NaLi2MoO4 (sodium lithium molybdenum oxide) (I-42m, no. 121) | PBEsol | ΔEf: -1.98 eV/atom
TaW6Cu intermetallic (P4/mmm, no. 123) | r2SCAN+rVV10 | cell volume per atom: 15.6 Å³ per atom
ordered Sr0.5Ca0.5Pd4Sn2 (I422, no. 97) | r²SCAN | density of states N(E) averaged over approximately EF ± 0.4 eV: 0.392 states/eV per atom
TiVB2 (titanium vanadium boride) (Pmc2_1, no. 26), at 15 GPa | r²SCAN | unit-cell edge length a: 2.942 Å | b: 4.369 Å | unit-cell parameter c: 5.768 Å | calculated density: 5.394 g/cm³ | mean nearest-neighbor separation: 2.002 Å | shortest B–neighbor distance in the first coordination shell: 1.763 Å
L10 NiFe (P4/mmm), +1.12% shear strain between [001] and [100] | LDA | magnetic moment: 1.51 Bohr magnetons per atom [expt.: unstrained Fe0.5Ni0.5 (alloy, Fm-3m): saturation moment per atom 1.65 μB (magnetisation)]
TaMo15 (Pm-3m), +0.5% biaxial strain in the (001) plane | r²SCAN | density of states N(E) averaged over approximately EF ± 0.4 eV: 0.567 states/eV per atom | strain energy: 1.430 meV atom⁻¹ | average in-plane stress (σxx + σyy)/2 (tensile > 0): 2.849 GPa
MoPt4 (I4/m) | PET-MAD-S 1.6 (machine-learned potential) | Voigt–Reuss–Hill shear modulus: 108.7 GPa | Hill Young's modulus EH: 284.1 GPa | single-crystal elastic constant C11: 366.4 GPa | single-crystal elastic constant C12: 173.6 GPa | single-crystal elastic constant C13: 195.9 GPa | single-crystal elastic constant C33: 347.6 GPa
Os2B3 (osmium boride) (P6_3/mmc, no. 194) | MACE-MPA-0 (machine-learned potential) | cell volume per atom: 9.5 Å³ per atom
RbYbSe2 (R-3m), +1% biaxial strain in the (0001) plane, other dimensions held | r²SCAN (remark: doubtful: two programs disagree under PBEsol; 4f levels left out) | computed band gap: 2.47 eV
ordered Ba0.5Sr0.5CoO3 (P4/mmm, no. 123), started as P4/mmm | r²SCAN | unit-cell edge length a: 5.476 Å | unit-cell parameter c: 3.834 Å | calculated density: 6.338 g/cm³ | mean nearest-neighbor separation: 2.085 Å | minimum pair distance r_min around Co sites: 1.917 Å
MnSi (manganese monosilicide) (P2_13, no. 198), on the lattice of WSi | PBEsol+SOC | density of states N(E) averaged over approximately EF ± 0.2 eV: 0.459 states/eV per atom | largest single-site spin moment (m_max): 2.232 Bohr magnetons | maximum on-site orbital magnetic moment (absolute value): 0.033 Bohr magnetons [expt.: unstrained MnSi (cubic B20, P213): ordered moment 0.4 μB (for Mn, 0 K)]
GeSe2 (germanium diselenide) (P4_12_12, no. 92) | PBEsol | electron effective mass m*: 0.56 m0